DFT results

Experiment gives FeSe (P4/nmm) a = 3.76 Å (bulk in-plane lattice constant). HSE06+D3 gives PbO-type FeSe (remark: D3 may have made this false; it relaxed far from the starting structure) a unit cell dimension a of 4.124 Å and a cell parameter along the c axis of 4.819 Å.

Measurements on AgSbO3 (Fd-3m) find a = 10.32 Å (pyrochlore type, X-ray powder diffraction). revTPSS predicts that AgSbO3 (Fd-3m) has a unit cell dimension a of 10.327 Å.

As measured, CoSb3 (Im-3) has a = 9.034 Å (skutterudite, 298 K). revTPSS gives skutterudite CoSb$_3$ a unit cell dimension a of 8.988 Å.

Experimentally, Ni2Mo3O8 (P63mc) has a = 5.757, c = 9.88 Å (300 K, powder diffraction). r²SCAN+D3 gives Ni$_2$Mo$_3$O$_8$ (P6$_3$mc) (remark: D3 may have made this false) a unit cell dimension a of 5.712 Å and a cell parameter along the c axis of 9.871 Å.

Experimentally, NaSb (P21/c) has a = 6.8, b = 6.34, c = 12.48 Å (experimental cell quoted from Crystal Structures 1, on the paper's own axes). revTPSS predicts that NaSb (P2$_1$/c) has a unit cell dimension a of 6.784 Å, a lattice constant b of 6.361 Å, a cell parameter along the c axis of 12.466 Å and a beta of 117.38 degrees.

Experiment gives CuFeO2 (R-3m) a = 3.03, c = 17.14 Å (delafossite, powder, 298 K, XRD). HSE06+D3 gives delafossite CuFeO$_2$ a unit cell dimension a of 3.008 Å and a cell parameter along the c axis of 17.134 Å.

Measurements on Dy (P63/mmc) find a = 3.591, c = 5.65 Å (hcp (α), 297 K). r²SCAN+D4 predicts that hcp Dy (P63/mmc) has a unit cell dimension a of 3.590 Å and a cell parameter along the c axis of 5.732 Å.

As measured, InSb2Se4Br (C2/m) has a = 20.772, b = 4.002, c = 11.939 Å (293 K, X-ray diffraction, on the paper's own axes). revTPSS predicts that InSb$_2$Se$_4$Br (C2/m) has a unit cell dimension a of 21.072 Å, a lattice constant b of 4.007 Å, a cell parameter along the c axis of 12.150 Å and a beta of 119.46 degrees.

As measured, NbC (Fm-3m) has a = 4.47 Å (face centered cubic). B3LYP predicts that rocksalt NbC has a unit cell dimension a of 4.499 Å.

MS2 gives Rh2TiSn (I4/mmm) a unit cell dimension a of 4.094 Å and a cell parameter along the c axis of 7.327 Å.